DFT results

Formula, Symmetry, System, Theory, Remark, Result, measured
Ca2SiS4, "P2_1/m, no. 11", -, MS-B86bl, -, hole conductivity effective mass (directional harmonic mean) 0.899 m₀, -
1T-MoS2, P-3m1, -, rev-vdW-DF2, -, average volume per atom 17.5 Å^3/atom, MoS2 (R3m): volume 17.73 Å³/atom (diffraction)
Br, "Cmce, no. 64", external pressure of 4 GPa, HSE06+D3, -, average volume per atom 26.8 Å^3/atom, "Br (Cmce) at ambient pressure: volume 32.57 Å³/atom (123 K, diffraction)"
Ti4CoIr8Al3, "P4/mmm, no. 123", external pressure of 8 GPa, HSE06, -, average volume per atom 13.7 Å^3/atom, -
thiourea (CH4N2S), Pnma, -, r2SCAN+D4, -, average electron effective mass 1.46 m₀, -
NbNO2F6, C2/m, at 1.5 GPa, rev-vdW-DF2, -, average volume per atom 12.8 Å^3/atom, -
WV4, "I4/m, no. 87", -, MACE-MPA-0 (machine-learned potential), -, average volume per atom 13.9 Å^3/atom, -
TiTaCo3Cu, "R3m, no. 160", -, r2SCAN, -, lattice constant a 4.762 Å; lattice constant c 11.33 Å; density 10.50 g/cm^3; avg. NN distance rNN 2.462 Å, -
CsAgAu2Se2, "C2/m, no. 12", +1.6% (001) biaxial strain, r2SCAN, -, average volume per atom 32.2 Å^3/atom, -
Ca3BeGe6, "Pm, no. 6", -, r2SCAN, -, density 4.160 g/cm^3; avg. NN distance rNN 2.594 Å; lattice constant a 6.884 Å; unit-cell parameter b 3.941 Å; lattice constant c 8.446 Å; lattice parameter β (conventional cell) 100.2 degrees, -
Nb3P2, P4/mbm, -, HSE06, -, computed energy gap 0.00 eV, -
ZnGe3C2, "P3m1, no. 156", -, r2SCAN, doubtful, "near-Fermi-level density of states (DOS, window half-width ≈ 0.2 eV) 0.339 states/eV per atom", -
Nb3Ru4Zn, "R-3m, no. 166", -, HSE06, -, average volume per atom 14.9 Å^3/atom, -
Ru6CoCu, "Pm-3, no. 200", cell parameters taken from Ru6CoAg, r2SCAN, -, "near-Fermi-level density of states (DOS, window half-width ≈ 0.2 eV) 1.310 states/eV per atom; spin polarization around the Fermi energy 6.53 %; maximum site-projected spin moment 2.004 μ_B", -
TiNiAl6, "C2, no. 5", -, HSEsol, -, computed energy gap 0.00 eV, -
Cu2CrGeSe4, "I-42m, no. 121", -1.5% (001) biaxial strain, CHGNet 0.3.0 (machine-learned potential), -, "strain energy 0.732 meV/atom; average in-plane normal stress (+ tensile, − compressive) -0.370 GPa", -